DFT results

NbCr$_{3}$Al$_{2}$C$_{2}$ [P3m1]; GGA-PBEsol; stiffness matrix element C33: 347.9 GPa; stiffness matrix element C44: 146.7 GPa; Poisson's ratio ν$_{H}$ in the Hill approximation: 0.217; speed of sound (longitudinal, polycrystalline): 8.018 km/s; S-wave velocity of the polycrystalline material: 4.821 km/s; elastic-constant Debye temperature T$_{D}$: 699.1 K
Ti$_{5}$WZn$_{2}$ [I4/mmm]; PET-OMAD-S (machine-learned potential); ΔH$_{f}$: -0.1 eV atom⁻¹
B$_{2}$AsN [R3m]; r²SCAN; density ρ: 4.708 g/cm3; nearest-neighbor distance averaged over all atoms: 1.720 angstrom; a: 3.031 angstrom; unit cell dimension c: 29.42 angstrom; mean N-site bond distance (CN = 4): 1.751 angstrom
CuHg$_{2}$GaS$_{4}$ [Fmm2]; DFT-LDA (remark: doubtful: the gap is so narrow that the bands may be crossed or inverted); theoretical E$_{g}$: 0.0 eV
L12 Fe$_{3}$Ga, [111] axis strained uniaxially by -0.75%; optPBE-vdW; V/N: 12 A^3/atom [expt.: unstrained Fe3Ga (Pm-3m): volume 12.67 Å³/atom (diffraction)]
LaZrNbO$_{6}$ [P$\bar{3}$1c]; r²SCAN; ΔH$_{f}$: -3.5 eV atom⁻¹
VSn$_{4}$Te$_{10}$ [P$\bar{3}$m1], under uniaxial strain of -3% in the [11$\bar{2}$0] direction, other dimensions fixed; HSE06+D3(BJ); DOS within ~0.4 eV of E$_{F}$: 0.369 states/eV per atom; spin polarisation near the Fermi level: 3.26 %; highest spin moment of any atom: 2.088 Bohr magnetons; strain energy: 4.420 meV atom⁻¹; uniaxial stress σ (positive in tension): -2.094 GPa
PdCu$_{2}$Sn$_{4}$ [R$\bar{3}$m]; r²SCAN-L (remark: doubtful: it includes the strain energy of another functional's geometry); ΔH$_{f}$: -0.1 eV atom⁻¹
La2Co2Si [R-3m]; r²SCAN; V/N: 23 A^3/atom
C$_{5}$H$_{8}$N$_{4}$O$_{4}$ [Cc], under 2 GPa pressure; rVV10 (remark: without LO-TO splitting); highest optical phonon frequency at Γ: 3451 cm^-1
TiGeSi$_{2}$O$_{8}$ [Pm]; LAK (remark: doubtful: it includes the strain energy of another functional's geometry); ΔH$_{f}$: -2.7 eV atom⁻¹
BaMoV$_{2}$O$_{8}$ [P$\bar{3}$m1]; r²SCAN; a: 5.560 angstrom; unit cell dimension c: 7.158 angstrom; density ρ: 4.013 g/cm3; nearest-neighbor distance averaged over all atoms: 1.824 angstrom
NdScSb [I4/mmm]; SevenNet-l3i5 (machine-learned potential); ΔH$_{f}$: -0.9 eV atom⁻¹
C$_{4}$H$_{9}$Cl$_{2}$F$_{3}$O$_{3}$PSSb [P2$_{1}$/c]; rVV10; V/N: 13 A^3/atom [expt.: volume 13.84 Å³/atom (193 K, diffraction)]
Bi$_{2}$OS$_{2}$ [P4/nmm]; DD-r²SCANH; theoretical direct gap E$_{g}$,dir: 1.315 eV [expt.: band gap 0.99 eV (tetragonal layered, CeOBiS2 type, powder, diffuse reflectance)]
In$_{4}$PbGe$_{3}$Te$_{4}$ [Pm], (001) in-plane biaxial strain of +0.75%; HSE06+D3(BJ); strain energy: 0.634 meV atom⁻¹; mean in-plane stress (negative in compression): 0.327 GPa